DFT results

Calculations on Se substituting for N (site 4 of 6) in HfZr4TiN6 (Cm) (5.56% Se) with r²SCAN yield an average DOS within approximately ±0.4 eV of the Fermi level of 0.306 states/eV per atom.
Calculations on a neutral Sn interstitial in monoclinic SnSi$_3$ (C2) (cell size N$_{atoms}$ = 32) with vdW-DF-C09 yield an average DOS within approximately ±0.4 eV of the Fermi level of 0.240 states/eV per atom.
With r²SCAN, we obtain for a neutral Co vacancy in CaCo2As2 (I4/mmm) (25-atom cell) an average DOS within approximately ±0.4 eV of the Fermi level of 0.544 states/eV per atom, a spin polarization near the Fermi level of 1.49 %, a M$_{tot}$ per cell of 7.402 Bohr magnetons and a maximum local spin moment of 0.889 Bohr magnetons.
Calculations on hcp Co (P6$_3$/mmc) (ε$_{biaxial}$ = -3%, strain plane (0001)) with revPBE yield an average DOS within approximately ±0.4 eV of the Fermi level of 1.006 states/eV per atom, a spin polarization near the Fermi level of -53.10 % and a maximum local spin moment of 1.611 Bohr magnetons. When unstrained Co (P63/mmc) is measured, the ordered moment is 1.71 μB (powder, for Co).
Calculations on a neutral Sn vacancy in TaSnS2 (P63/mmc) (32-atom cell) with r²SCAN yield an average DOS within approximately ±0.4 eV of the Fermi level of 0.352 states/eV per atom.
With GGA-PBE, we obtain for trigonal TaNbN$_2$ (P$\bar{3}$m1) an average DOS within approximately ±0.4 eV of the Fermi level of 0.184 states/eV per atom.
With r²SCAN, we obtain for Ga2AlN2P (P3m1) an average DOS within approximately ±0.4 eV of the Fermi level of 0.050 states/eV per atom.
With GGA-PBE, we obtain for tetragonal TaSTe (I$\bar{4}$m2) (remark: doubtful) an average DOS within approximately ±0.4 eV of the Fermi level of 0.636 states/eV per atom.
With GGA-PBE, we obtain for hexagonal TiMoS$_4$ (P$\bar{6}$m2) (remark: doubtful) an average DOS within approximately ±0.4 eV of the Fermi level of 0.205 states/eV per atom.
With GGA-PBE, we obtain for hexagonal MnNiP (P$\bar{6}$2m) an average DOS within approximately ±0.4 eV of the Fermi level of 0.609 states/eV per atom, a spin polarization near the Fermi level of -49.38 % and a maximum local spin moment of 2.196 Bohr magnetons.
With GGA-PBE, we obtain for Cu2SnBi (P-6m2) (remark: doubtful) an average DOS within approximately ±0.4 eV of the Fermi level of 0.372 states/eV per atom.
With GGA-PBEsol, we obtain for a neutral vacancy on the Pt sublattice in orthorhombic PtCu$_4$ (Immm) (cell size N$_{atoms}$ = 35) an average DOS within approximately ±0.4 eV of the Fermi level of 0.368 states/eV per atom.
With rSCAN, we obtain for Au3Cu3Sn5Bi (P3m1) an average DOS within approximately ±0.4 eV of the Fermi level of 0.347 states/eV per atom.
With LDA, we obtain for a Bi dopant on a S site (next to 1 Ta and 2 W) in orthorhombic TaNbW$_2$S$_8$ (Pmm2) (6.25% Bi-doped) an average DOS within approximately ±0.4 eV of the Fermi level of 0.391 states/eV per atom.
With AM05, we obtain for orthorhombic Ta$_{10}$Ge$_3$Si$_3$ (Fmm2) an average DOS within approximately ±0.4 eV of the Fermi level of 0.373 states/eV per atom.
With GGA-PBEsol, we obtain for a S dopant on a N site in rhombohedral HfZrCN (R3m) (1/7 substitution) an average DOS within approximately ±0.4 eV of the Fermi level of 0.256 states/eV per atom.
With optB88-vdW, we obtain for B substituting for Sn in SnGe (F-43m) (1 in 16) (remark: doubtful) an average DOS within approximately ±0.4 eV of the Fermi level of 0.119 states/eV per atom.
Calculations on cubic YB$_6$ (Pm$\bar{3}$m) with revTPSS yield an average DOS within approximately ±0.4 eV of the Fermi level of 0.119 states/eV per atom.
Calculations on a Ge dopant on an As site (site 1 of 2) in β-Pd$_2$As (16.7% Ge-doped) with GGA-PBEsol yield an average DOS within approximately ±0.4 eV of the Fermi level of 0.479 states/eV per atom.
With r2SCAN+SOC, we obtain for a neutral H interstitial defect in cubic W (Im$\bar{3}$m) (cell size N$_{atoms}$ = 32) an average DOS within approximately ±0.4 eV of the Fermi level of 0.402 states/eV per atom.
Calculations on hexagonal HfMoN$_2$ (P$\bar{6}$m2) with optB88-vdW yield an average DOS within approximately ±0.4 eV of the Fermi level of 0.282 states/eV per atom.
Calculations on rock-salt CdO with PBE+D3(BJ) yield an average DOS within approximately ±0.4 eV of the Fermi level of 0.045 states/eV per atom.
With r²SCAN, we obtain for a Sb dopant on a Sn site in Nb$_2$CSn MAX phase (12.5% Sb-doped) an average DOS within approximately ±0.4 eV of the Fermi level of 0.463 states/eV per atom.
With GGA-PBE, we obtain for monoclinic ZrPdTe$_4$ (C2/m) an average DOS within approximately ±0.4 eV of the Fermi level of 0.533 states/eV per atom.
Calculations on neutral antisite Al on the Ga sublattice (site 1 of 6) in trigonal Ga$_3$AlN$_3$As (P3m1) (cell size N$_{atoms}$ = 48) with r2SCAN+D4 yield an average DOS within approximately ±0.4 eV of the Fermi level of 0.085 states/eV per atom.
Calculations on rhombohedral SrNb$_3$O$_6$ (R3m) with GGA-PBE yield an average DOS within approximately ±0.4 eV of the Fermi level of 0.440 states/eV per atom.
With GGA-PBEsol, we obtain for monoclinic ZrTiSi$_4$ (P2/c) an average DOS within approximately ±0.4 eV of the Fermi level of 0.364 states/eV per atom.
With GGA-PBEsol, we obtain for neutral antisite Al on the Ti sublattice in tetragonal TiCuAl$_2$ (P4/mmm) (cell size N$_{atoms}$ = 32) an average DOS within approximately ±0.4 eV of the Fermi level of 0.431 states/eV per atom.
With GGA-PBE, we obtain for Sb substituting for Sn (site 1 of 3) in Sn5Ge11 (Pmm2) (1 in 10) an average DOS within approximately ±0.4 eV of the Fermi level of 0.113 states/eV per atom.
With GGA-PBEsol, we obtain for an O dopant on a N site (next to 3 Ti and 3 W) in trigonal Ti$_2$TaWN$_4$ (P3m1) (1/16 substitution) an average DOS within approximately ±0.4 eV of the Fermi level of 0.386 states/eV per atom.
With GGA-PBEsol, we obtain for Ni substituting for Cu in TiCuAl4 (I4/mmm) (1 in 4) (remark: doubtful) an average DOS within approximately ±0.4 eV of the Fermi level of 0.765 states/eV per atom.
Calculations on an Al dopant on a Si site (site 8 of 8) in monoclinic Hf$_3$TaTi$_4$Si$_8$ (Pm) (6.25% Al-doped) with GGA-PBEsol yield an average DOS within approximately ±0.4 eV of the Fermi level of 0.395 states/eV per atom.